Computed values

Calculations on tetragonal W2MoO9 (P4/mmm) (at 2 gigapascals) with r²SCAN yield a computed smallest direct gap of 0.932 eV.
Calculations on orthorhombic AuIn4 (Ccce) (+2% biaxial strain parallel to (010)) with vdW-DF2 yield a density of states within about 0.2 eV of the Fermi level of 0.510 states/eV per atom and a mean in-plane stress, positive in tension of 0.636 GPa.
With PBE, we obtain for orthorhombic FeCoB (Pbcm) (-0.75% uniaxial strain parallel to [001]) a longest distance from B to its first shell of neighbours of 2.181 Å and a mean transverse strain of 0.226 %.
With PBE+D3, we obtain for rhombohedral LiGeSi (R3m) a volume of 18.5 Å³/atom.
Calculations on In5Sb3As2 (I-4m2) with PBEsol yield a lowest optical phonon at the zone centre (negative if imaginary) of 32.70 cm⁻¹.
Calculations on tetragonal Mn2CoPtNi12 (I4/mmm) with PBEsol yield a density of 10.11 g/cm³, a mean distance to the nearest neighbour of 2.464 Å, a lattice constant a of 4.981 Å, a lattice constant c of 14.14 Å and a mean distance from the Pt site to its 12 nearest neighbours of 2.513 Å.
Calculations on monoclinic In2GeSiO7 (Cm) ((010) in-plane biaxial strain of +2.4%, no out-of-plane cell relaxation) with PBE yield a computed smallest direct gap of 1.848 eV.
With PBEsol, we obtain for BiNbO4 (Cmmm) a volume of 14.0 Å³/atom. In experiments on BiNbO4 (P-1), the volume is 13.55 Å³/atom (diffraction).
With PBE, we obtain for cubic Fe3O4 (remark: not the ground state) a net magnetic moment of 1.93 μB/atom. In experiments on it, the saturation moment per atom is 0.586 μB (inverse spinel, low temperature).
With r²SCAN, we obtain for monoclinic Na2Mn3GaO8 (C2/c) a net magnetic moment of 0.71 μB/atom.
With optB88-vdW, we obtain for cubic Y4PN3 (Pm-3m) a bulk modulus of 129 GPa.
With WC, we obtain for MgO (Fm-3m) (+3% uniaxial strain along [111]) a hole mass (harmonic mean over directions) of 0.848 m_e.
With PET-OMat-S (machine-learned potential), we obtain for trigonal FeCo2Si6 (P-3m1) a volume of 12.9 Å³/atom.
Calculations on HgBrI (P-4m2) with r²SCAN+D3(BJ) yield a computed smallest direct gap of 1.273 eV. Measurements on HgBrI (alloy, Cmc21) find a band gap of 2.7 eV (approximate absorption edge from UV-vis diffuse reflectance).
With PBEsol, we obtain for fluorite-type PtAl2 (Fm-3m) a density of states within about 0.2 eV of the Fermi level of 0.393 states/eV per atom and a mean Fermi velocity of 9.927 10⁵ m/s.
With LDA, we obtain for monoclinic Ga3AlN2AsP (Cm) (-1.5% biaxial strain parallel to (010)) a density of states within about 0.2 eV of the Fermi level of 0.086 states/eV per atom, an energy relative to the unstrained cell of 4.776 meV/atom and a mean in-plane stress, positive in tension of -3.442 GPa.